DFT results

* cubic boron arsenide, +2.4% biaxial strain in the (111) plane: DFT (PBE) calculated band gap 1.18 eV; vs measured: unstrained BAs (cubic (zinc blende), F-43m): band gap = 1.82 eV (single crystal, 300 K, UV-visible absorption)
* pyrite-type RuS2 (space group Pa-3): DFT (PBEsol) lowest optical phonon at the zone centre (negative if imaginary) 178.6 cm⁻¹, mean lattice thermal conductivity at 300 K 37.03 W/(m K), mean lattice thermal conductivity at 300 K with a single isotope of each element 40.59 W/(m K); vs measured: thermal conductivity = 20 W/(m K) (polycrystal, 300 K)
* wurtzite beryllium oxide: Tersoff (force field) volume 7.4 Å³/atom; vs measured: volume = 6.90 Å³/atom (diffraction)
* CsCl-type LiAg: PBE+D3(BJ) density of states within about 0.2 eV of the Fermi level 0.295 states/eV per atom, Drude plasma energy (mean over directions) 7.818 eV, resistivity times mean free path, ρλ (mean over directions) 9.082 10⁻¹⁶ Ω m²
* B$_2$NP (space group P3m1, trigonal): DFT (PBEsol) elastic constant C44 167.4 GPa, Poisson's ratio (Hill average) 0.166, Vickers hardness (empirical estimate) 28.88 GPa, longitudinal speed of sound in a polycrystal 12.25 km/s, transverse speed of sound in a polycrystal 7.754 km/s, elastic Debye temperature 1235 K
* Sc$_2$InYN$_4$ (space group R$\bar{3}$m, rhombohedral): DFT (PBEsol) lowest optical phonon at the zone centre (negative if imaginary) 95.80 cm⁻¹, mean lattice thermal conductivity at 300 K 9.424 W/(m K), lattice thermal conductivity across the c axis at 300 K 10.85 W/(m K), lattice thermal conductivity along the c axis at 300 K 6.580 W/(m K), mean lattice thermal conductivity at 300 K with a single isotope of each element 9.428 W/(m K)
* HfTiN$_2$ (space group P$\bar{6}$m2, hexagonal): PET-OMAD-S (machine-learned potential) (remark: without LO-TO splitting) highest zone-center phonon frequency 680 cm-1
* rock-salt barium sulfide (space group Fm$\bar{3}$m, cubic), +1% biaxial strain in the (001) plane: DFT (PBEsol) density 4.339 g/cm³, mean distance to the nearest neighbour 3.161 Å, shortest distance from S to its first shell of neighbours 3.161 Å, longest distance from S to its first shell of neighbours 3.202 Å, strain normal to the (001) plane -0.315 %; vs measured: unstrained BaS (cubic, Fm-3m): density = 4.25 g/cm³ (298 K)